Calculated properties

DFT-r2SCAN gives a cobalt substitutional on tantalum in TaMoN (space group P4/nmm, #129) (1 out of 8) an a of 3.078 Å, a lattice parameter c of 7.759 Å, an average bond length at the dopant site (5 nearest neighbors) of 2.276 Å and a relative change in volume per atom of -0.679 %. MACE-MPA-0 (machine-learned potential) predicts that CoPd3 (space group C2/m, #12) has a V/N of 14.5 Å³/atom. DFT-PBEsol gives Ta2NbRu2Cu (space group P4mm, #99) (remark: without LO-TO splitting) a highest-frequency Γ mode without LO–TO splitting of 214 cm-1. HSE06+D3(BJ) predicts that PTe (space group C2/m, #12) has a calculated band gap of 0.00 eV. DFT-r2SCAN predicts that a neutral molybdenum antisite on the niobium site (site 1 of 2) in TaNb2MoCo12 (space group I4mm, #107) (32-atom simulation cell) has a D(E) averaged from about 0.4 eV below to about 0.4 eV above EF of 0.800 states/eV per atom. SevenNet-l3i5 (machine-learned potential) predicts that the (110) surface of MgRhCuSn (space group F-43m) (11.1 Å film) has a surface energy of 0.77 J/m^2. DFT-PBEsol gives tetragonal SnTiO3 (space group P4mm) a bulk elastic modulus of 76 GPa. As measured, SnTiO3 (R-3) has a bulk modulus of 23 GPa (synchrotron powder diffraction in a diamond anvil cell to 19 GPa). DFT-HSE06 gives the (110) surface of Ca2CdSb2 (space group Pnma) (7.7 Å film) a calculated direct gap Eg,dir of 0.966 eV. r²SCAN-L predicts that a substitutional magnesium dopant (14-fold site) in Cr (space group Pm-3n, #223) (1 out of 32) (remark: doubtful: it includes the strain energy of another functional's geometry) has a substitutional energy of 2.29 eV. BEEF-vdW predicts that Hf10MoWCu4 (space group Cmmm, #65) has a calculated band gap of 0.00 eV. DFT-r2SCAN predicts that a neutral missing silver atom (site 1 of 2) in Ag4GeSb3Te8 (space group R-3m, #166) (32-atom simulation cell) has a mean outward relaxation of the nearest neighbours around the defect of 0.079 Å and a maximum host-atom displacement Δr_max of 0.079 Å. r²SCAN+SOC gives a neutral missing nitrogen atom (next to 3 Mo and 1 W) in Ta2W3MoN6 (space group P3m1, #156) (48-atom simulation cell) a D(E) averaged from about 0.4 eV below to about 0.4 eV above EF of 0.525 states/eV per atom. SOGGA gives BaAuIn2Ge (space group Fmm2, #42) a D(E) averaged from about 0.4 eV below to about 0.4 eV above EF of 0.362 states/eV per atom. WC gives the (110) surface of Y2ScRh3 (space group P4/mmm) (9.3 Å film) (remark: doubtful: it includes the strain energy of another functional's geometry) a surface energy of 1.59 J/m^2. PET-OMat-S (machine-learned potential) gives BaIr(10-10) surface (space group P63/mmc, #194) (thickness t = 11.3 Å) (remark: doubtful: the cells may differ in a second way, such as a distortion that only some of them made, so their differences needn't come from the stated change) a surface energy of 0.67 J/m^2. DFT (LDA) gives Rb2LiAlH6(110) surface (space group Fm-3m, #225) (thickness t = 11.3 Å) a calculated band gap of 2.04 eV. vdW-DF predicts that a neutral iridium antisite on the lanthanum site in LaIrCoP2 (space group I-4m2, #119) (25-site supercell, all Δμ = 0 relative to the elemental phases) (remark: doubtful: it includes the strain energy of another functional's geometry) has a formation energy of 3.89 eV. r²SCAN+SOC predicts that Sc3Ru3Ge2Si(10-10) surface (space group P-62m, #189) (thickness t = 12.0 Å) has an E_vac − EF of 4.02 eV. DFT-r2SCAN gives TlIn2WO3F3 (space group R3, #146) an effective mass of electrons of 0.59 m₀. DFT-PBEsol predicts that Rb2CaZn2S4 (space group C2/m, #12) (remark: doubtful) has a hole effective mass (harmonic mean over directions) of 0.940 m₀. DFT-r2SCAN gives an atomically thin sheet of TiMo2S5Se (space group Cm, #8) (1-layer slab) a calculated direct gap Eg,dir of 0.313 eV. DFT-HSE06 gives the (110) surface of antifluorite Rb2O (space group Fm-3m) (4.7 Å film) an ionization potential (IP) of 2.50 eV. DFT-r2SCAN gives a neutral Rh vacancy in Mg2NbRh4In (space group P4/mmm) (32-atom cell, from the pure elements) a formation energy of 2.06 eV. HSE12 predicts that Sr2Mg5Si3 (space group P4mm, #99) has a D(E) averaged from about 0.4 eV below to about 0.4 eV above EF of 0.185 states/eV per atom.